DFT (r2SCAN) predicts that F6PbPd in No. 148 (-1% biaxial strain in the (0001) plane) (remark: without LO-TO splitting) has a highest optical phonon frequency at Γ of 563 1/cm.

MACE-MPA-0 (machine-learned potential) predicts that kesterite Cu2GeTe4Zn (remark: without LO-TO splitting) has a highest optical phonon frequency at Γ of 188 1/cm.

DFT (LDA) predicts that NbV in No. 129 (remark: without LO-TO splitting) has a highest optical phonon frequency at Γ of 268 1/cm.

DFT (PBEsol) gives KLa2NbO6 in No. 12 (remark: without LO-TO splitting) a highest optical phonon frequency at Γ of 784 1/cm.

PET-OMAD-S (machine-learned potential) gives As4Ge2HgMg in No. 82 (+2.4% uniaxial strain along [001], other dimensions held) (remark: without LO-TO splitting) a highest optical phonon frequency at Γ of 277 1/cm.

DFT (r2SCAN) predicts that CaGaInS4 in No. 125 (remark: without LO-TO splitting) has a highest optical phonon frequency at Γ of 387 1/cm.

SevenNet-l3i5+D3(BJ) (machine-learned potential) gives Bi2Mg2Sr in No. 139 (-2% biaxial strain in the (001) plane) (remark: without LO-TO splitting) a highest optical phonon frequency at Γ of 231 1/cm.

MACE-MPA-0 (machine-learned potential) predicts that BiPSc2 in No. 194 (at 1 GPa) (remark: without LO-TO splitting) has a highest optical phonon frequency at Γ of 327 1/cm.

DFT (PBEsol) gives CuIr2 in No. 164 (remark: without LO-TO splitting) a highest optical phonon frequency at Γ of 247 1/cm.

r²SCAN+rVV10 gives SeTe5W3 in No. 8 (on the lattice of W3Te5S) (remark: without LO-TO splitting) a highest optical phonon frequency at Γ of 262 1/cm.

PET-OMat-S (machine-learned potential) predicts that GdInPd2 in No. 225 (remark: without LO-TO splitting) has a highest optical phonon frequency at Γ of 128 1/cm.

DFT (LDA) gives antifluorite Mg2Si (+1.2% uniaxial strain along [001]) (remark: without LO-TO splitting) a highest optical phonon frequency at Γ of 288 1/cm. When unstrained Mg2Si (Fm-3m) is measured, the highest zone-centre phonon is 266.9 cm⁻¹ (300 K, infrared-active TO mode).